Computed values

| crystal | space group | lab value | method | mean atomic volume [Å^3/atom] |
|---|---|---|---|---|
| PtCu3 | P63/mmc, hexagonal | - | PBEsol | 12 |
| ordered In2Te0.5S0.5 | C2/m, monoclinic | - | PET-OMAD-S (machine-learned potential) | 27 |
| Ni2Fe2Co2Pd | Pm, monoclinic | - | SevenNet-l3i5 (machine-learned potential) | 12 |
| HfZrTiNi4P4 | Pm, monoclinic | - | r2SCAN | 14 |
| TiCoAl | I4mm, tetragonal | - | PBEsol | 13 |
| Ba2Ga3Al4Ge | P-4m2, tetragonal | - | r2SCAN | 23 |
| Ca2TeF2 | Fmmm | - | HSE06 | 20 |
| TaWIr3Co3 | Amm2, orthorhombic | - | MACE-MPA-0 (machine-learned potential) | 14 |
| VCoSi | R-3m, rhombohedral | VCoSi (Pnma): volume = 12.23 Å³/atom (293 K, diffraction) | PBEsol | 13 |
| PtV2Se6 | C2/m | - | r2SCAN+D3(BJ) | 21 |
| TaTi2Fe | Ama2, orthorhombic | - | r2SCAN | 15 |
| Ta5W2 | R-3m, rhombohedral | - | EAM (force field) | 17 |
| MgLaNi2P2 | P-3m1 | - | r2SCAN | 16 |
| Rb2Al2SeS3 | Pm, monoclinic | - | PBEsol | 32 |
| Sr2Ca4La | P3m1, trigonal | - | PBEsol | 42 |
| PtAu | Cmmm | - | PBEsol | 16 |